Crystal & Space group & Case & Theory & Remark & Result & measured \\
\hline
Na$_{2}$SnF$_{6}$ & P$\bar{3}$1m, #162 & - & PET-MAD-S 1.6 (machine-learned potential) & - & cell volume per atom 13.4 Å³/atom & - \\
GdCu$_{2}$ & Imma, #74 & (001) plane strained biaxially by +3% & SevenNet-l3i5 (machine-learned potential) & - & cell volume per atom 18.8 Å³/atom & - \\
UCuAs2 & P4/nmm & +1% biaxial strain in the (001) plane & r2SCAN & - & net magnetic moment μ 0.61 μB per atom & UCuAs2 (P4/nmm): net moment 0.318 μB/atom (by magnetic measurements, on a single crystal) \\
FeSb$_{2}$O$_{6}$ & P$\bar{3}$1m, #162 & - & PET-OMat-S (machine-learned potential) & - & B$_{0}$ 114 GPa & - \\
SrPd$_{2}$Si$_{2}$ & P4/nmm, #129 & +3.38% shear, axes [001] and [110] & AM05 & - & electronic density of states near the Fermi level (within about 0.2 eV) 0.455 states/eV per atom & - \\
Ca3AsBrCl2 & P4/mmm & - & revTPSS & - & conduction-band effective mass 0.40 m₀ & - \\
Cu$_{2}$ZnCdGa$_{2}$S$_{6}$ & P1, #1 & (001)-plane biaxial strain: +2.4%, cell clamped out of plane & GW (G0W0@PBE) & - & theoretical E$_{gap}$ 0.79 eV & - \\
Pb$_{3}$Si$_{6}$C & Imm2, #44 & - & PET-OMAD-S (machine-learned potential) & - & lowest optical phonon frequency at Γ (imaginary shown as negative) 28.03 cm^-1 & - \\
MnGa$_{2}$SbO$_{8}$ & Cmmm, #65 & at 15 GPa & r2SCAN+rVV10 & - & net magnetic moment μ 0.17 μB per atom & - \\
Fe7Pt & I4/mmm & - & r2SCAN & - & net magnetic moment μ 2.48 μB per atom & - \\
CsTlHg$_{2}$Sb$_{2}$ & P$\bar{3}$m1, #164 & - & PBEsol & - & second-order elastic constant C$_{44}$ 12.07 GPa; Poisson's ratio (Voigt–Reuss–Hill average) 0.306; aggregate compressional wave velocity V$_{P}$ 2.280 km/s; aggregate shear-wave velocity V$_{S}$ 1.205 km/s; Debye characteristic temperature from elastic data 123.4 K & - \\
Nb$_{2}$VN$_{3}$ & I4/mmm, #139 & - & LAK & doubtful: it includes the strain energy of another functional's geometry & formation enthalpy -1.07 eV/atom & - \\